Crystal & Symmetry & Case & Theory & Remark & Result & expt. \\
\hline
Ga₂AlN₃ & Imm2, no. 44 & - & HSE06 & - & calculated direct band gap 3.773 eV & Ga2AlN3 (alloy, P63mc): band gap 4.09 eV (film, photoluminescence peak) \\
SrAg₂SeTe & P3m1, no. 156 & - & LDA & doubtful: the gap is so narrow that the bands may be crossed or inverted & calculated direct band gap 0.144 eV & - \\
Sn₂O₃ & P2₁/c, no. 14 & biaxially strained by -0.75% in the (001) plane & r²SCAN+D3(BJ) & - & calculated direct band gap 1.765 eV & - \\
Ga₄SiO₈ & C2/m, no. 12 & biaxially strained by +4.5% in the (001) plane & r2SCAN & - & calculated direct band gap 2.723 eV & - \\
Cs₃F₂Cl & P-3m1, no. 164 & - & HISS & - & calculated direct band gap 6.940 eV & - \\
SrCd₂P₂ & P-3m1, no. 164 & with the lattice vectors of CaCd₂P₂ & PBEsol & - & calculated direct band gap 0.986 eV & SrCd2P2 (P-3m1): band gap 1.29 eV (a direct gap, at 298 K, by photoluminescence, on a powder) \\
BeZnGe₂As₄ & I-4, no. 82 & uniaxially strained by +1% along [110] & PBEsol & - & calculated direct band gap 0.712 eV & - \\
Cu₃TaS₃Se & R3m, no. 160 & with the lattice vectors of Cu₃VS₃Se & HSE06 & - & calculated direct band gap 3.272 eV & - \\
Cs₂TeCl₄I₂ & I4/m, no. 87 & - & PBEsol & - & calculated direct band gap 1.947 eV & - \\
Ba₂AuP & Fm-3m, no. 225 & biaxially strained by +1.5% in the (111) plane & LDA & - & calculated direct band gap 0.779 eV & - \\
Mg₂Hg₂S₃Se & R3m, no. 160 & biaxially strained by -2% in the (11-20) plane & HSE06 & - & calculated direct band gap 1.091 eV; ΔE vs. the undeformed cell 5.454 meV/atom; average in-plane stress (σxx + σyy)/2 (tensile > 0) -1.726 GPa & - \\
β-B₂O₃ & Cmc2₁, no. 36 & - & r2SCAN & - & calculated direct band gap 9.657 eV & - \\
HP-Bi₂O₃ & P31c, no. 159 & biaxially strained by +1.6% in the (10-10) plane & HSE06 & - & calculated direct band gap 2.780 eV; ΔE vs. the undeformed cell 1.754 meV/atom; average in-plane stress (σxx + σyy)/2 (tensile > 0) 1.060 GPa & unstrained Bi2O3 (β, tetragonal, P-421c): band gap 2.58 eV \\
Ca₃Sn₂PbSe₆ & C2/m, no. 12 & - & evGW0@r²SCAN & - & calculated direct band gap 0.213 eV & - \\
MgZrO₃ & R3c, no. 161 & - & HSE06 & - & calculated direct band gap 6.473 eV & - \\
MgAlGaO4 & Imma & - & r2SCAN & - & calculated direct band gap 4.199 eV & - \\
TiSnS₄ & I-4, no. 82 & with the lattice vectors of HfSnS₄ & HSE06 & - & calculated direct band gap 2.193 eV & - \\
In2Al3N5 & R-3m & at 7.5 GPa & PBEsol & - & calculated direct band gap 2.602 eV & - \\
Y₂Ge₂O₇ & C2/m, no. 12 & biaxially strained by -1% in the (001) plane & HSE06 & - & calculated direct band gap 6.009 eV; ΔE vs. the undeformed cell 1.659 meV/atom; average in-plane stress (σxx + σyy)/2 (tensile > 0) -1.901 GPa & - \\
anti-K2NiF4-type Ca₄Bi₂O & - & - & HSE06 & - & calculated direct band gap 1.763 eV & - \\
Sc₃In₃GaN₇ & R3m, no. 160 & biaxially strained by +0.5% in the (0001) plane & r2SCAN & - & calculated direct band gap 1.375 eV & - \\
vacancy-ordered double perovskite Rb2SnCl6 & Fm-3m & - & HISS & - & calculated direct band gap 4.542 eV & optical gap 4.42 eV (powder, diffuse reflectance) \\
InGaAl₂N₄ & I-42m, no. 121 & - & r2SCAN & - & calculated direct band gap 2.390 eV & - \\
MgCdZn₂S₄ & R3m, no. 160 & - & B1WC & - & calculated direct band gap 2.673 eV & - \\
AlTaO₄ & F-43m, no. 216 & with the lattice vectors of AlVO₄ & QSGW & - & calculated direct band gap 8.991 eV & - \\
NbSe₂H & R3m, no. 160 & - & LDA (VWN) & - & calculated direct band gap 1.737 eV & - \\
Cd4Se3Te & Cm & - & GW (G0W0 from HSE06) & - & calculated direct band gap 1.579 eV & - \\
CsRbLi₂Zn₂O₄ & C222, no. 21 & uniaxially strained by +2% along [001] & optB88-vdW+U & - & calculated direct band gap 2.760 eV & - \\
BeZnSTe & R3m, no. 160 & uniaxially strained by +0.8% along [0001] & PBEsol & - & calculated direct band gap 0.826 eV & - \\
Cd₃Zn₂Se₂Te₃ & Imm2, no. 44 & - & PBEsol & - & calculated direct band gap 0.550 eV & - \\
Ba2Cu3AgO4 & C2/m & - & r2SCAN & - & calculated direct band gap 1.876 eV & - \\
InGa₃Al₂N₆ & C222, no. 21 & - & PBEsol & - & calculated direct band gap 1.763 eV & - \\